Calculated properties

compound  space group  case  theory  volume [Å³ per atom]  expt.
Ag2ZnSiO4  C2/m, #12  -  GAM  12.2  Ag2ZnSiO4 (Pc): volume = 12.98 Å³/atom (diffraction)
N-diniobium pentoxide  C2/m, #12  (001) plane strained biaxially by -3.6%  DFT-HSE06  13.2  unstrained Nb2O5 (C2/c): volume = 11.91 Å³/atom (diffraction)
C12H8O4S4  C222_1, #20  (001) plane strained biaxially by -1.2%  r2SCAN+D3(BJ)-ATM  10.7  unstrained C12H8O4S4 (C2221): volume = 11.22 Å³/atom (293 K, diffraction)
FeGe2  I4/mcm  +2% uniaxial strain along [100]  DFT-PBEsol  14.0  -